{"formula": "ScBa2BiO6", "sg": "Fm-3m", "case": "P4/mmm-ordered, unlike-pair fraction 100%", "xc": "DFT-PBEsol", "atomic volume [Å³/atom]": 14.6}
{"formula": "CoCrO4", "sg": "Cmcm", "xc": "DFT-PBEsol", "atomic volume [Å³/atom]": 10.4, "experimental value": "volume = 11.92 Å³/atom (diffraction)"}
{"formula": "PbF2", "sg": "Fm-3m", "xc": "PET-OMAD-S (machine-learned potential)", "atomic volume [Å³/atom]": 17.1, "experimental value": "volume = 18.02 Å³/atom (diffraction)"}
{"formula": "As3Sb", "sg": "Pm", "case": "-0.8% axial strain in the [001] direction", "xc": "PET-OMat-S (machine-learned potential)", "atomic volume [Å³/atom]": 24.5}
{"formula": "BaAuTeF", "sg": "P4/nmm", "xc": "SevenNet-l3i5 (machine-learned potential)", "atomic volume [Å³/atom]": 25.5}
{"formula": "Ge3C", "sg": "P-3m1", "xc": "DFT (LDA)", "atomic volume [Å³/atom]": 17.9}
{"formula": "GeCSi6", "sg": "Cm", "case": "-1.2% (100) biaxial strain", "xc": "DFT-r2SCAN", "atomic volume [Å³/atom]": 17.8}
{"formula": "ordered Sn0.25Ge0.125Si0.625", "sg": "Cmm2", "xc": "DFT-r2SCAN", "atomic volume [Å³/atom]": 23.7}
{"formula": "W2NbCrN4", "sg": "P3m1", "case": "+1% (0001) biaxial strain", "xc": "DFT-PBEsol", "atomic volume [Å³/atom]": 9.8}
{"formula": "PbSn4S5", "sg": "I4/mmm", "case": "+1% axial strain in the [110] direction", "xc": "DFT-PBEsol", "atomic volume [Å³/atom]": 24.2}
{"formula": "IrNi3GeSi3", "sg": "Pm", "xc": "DFT-PBEsol", "atomic volume [Å³/atom]": 12.8}
{"formula": "Li5AsO", "sg": "F-43m", "xc": "DFT-PBE", "atomic volume [Å³/atom]": 15.6}
{"formula": "In3GaSe4", "sg": "I-42m", "xc": "PET-MAD-S 1.6 (machine-learned potential)", "atomic volume [Å³/atom]": 27.3}
{"formula": "K2SeBr6", "sg": "Fm-3m", "xc": "DFT-PBEsol", "atomic volume [Å³/atom]": 30.8, "experimental value": "volume = 30.91 Å³/atom (diffraction)"}
{"formula": "Cd3Al", "sg": "P-6m2", "xc": "PET-OMat-S (machine-learned potential)", "atomic volume [Å³/atom]": 21.5}
{"formula": "PbSi2CGe2", "sg": "P3m1", "case": "+0.8% (0001) biaxial strain", "xc": "r²SCAN+rVV10", "atomic volume [Å³/atom]": 19.0}
{"formula": "YLiSi", "sg": "P-62m", "case": "-1.2% (0001) biaxial strain", "xc": "DFT-PBEsol", "atomic volume [Å³/atom]": 19.2}
{"formula": "ordered HgTe0.25Se0.75", "sg": "P-43m", "xc": "PBEsol+D3", "atomic volume [Å³/atom]": 29.5}
{"formula": "Ti3CN2", "sg": "C2/m", "case": "C2/m-ordered", "xc": "PET-OMAD-S (machine-learned potential)", "atomic volume [Å³/atom]": 9.5}
{"formula": "W3HfS4Se4", "sg": "P-6m2", "xc": "GFN1-xTB (tight binding)", "atomic volume [Å³/atom]": 18.9}
{"formula": "rutile GeO2", "sg": "P4_2/mnm", "case": "under 16 GPa", "xc": "DFT (LDA)", "atomic volume [Å³/atom]": 8.7, "experimental value": "GeO2 (P42/mnm) at ambient pressure: volume = 9.22 Å³/atom (diffraction)"}
{"formula": "SnSi5C6", "sg": "P3m1", "case": "+4.5% uniaxial strain along [0001]", "xc": "DFT-PBEsol", "atomic volume [Å³/atom]": 11.6}
{"formula": "HfSnS4", "sg": "Pmma", "xc": "PET-OMAD-S (machine-learned potential)", "atomic volume [Å³/atom]": 24.7}
{"formula": "CuPt-ordered InP0.5As0.5", "case": "+2% (0001) biaxial strain", "xc": "PET-OMat-S (machine-learned potential)", "atomic volume [Å³/atom]": 28.9}